First-principles data

| Crystal | Symmetry | System | Functional | Remark | Result | experimental value |
|---|---|---|---|---|---|---|
| rock-salt ScS | No. 225 | uniaxial strain ε = +1.6% along [001] | DFT (PBEsol) | doubtful | phonon-limited in-plane resistivity ρab at 300 K 29.64 μΩ·cm | unstrained ScS (Fm-3m): resistivity 20 μΩ cm (300 K) |
| AlAs | - | pressure: 2 GPa | GW (G0W0 from PBE) | - | theoretical minimum direct band gap 3.185 eV | AlAs (cubic, F-43m) at ambient pressure: smallest direct gap 2.95 eV |
| ScGaN₂ | No. 156 | ε_biax = +3% in the (0001) plane | DFT (PBEsol) | - | speed of sound (shear waves, polycrystal) 3.300 km/s; Debye temperature from elastic constants 469.3 K | - |
| NaLiS | No. 216 | - | DFT (LDA) | - | volume 18.8 A^3/atom | - |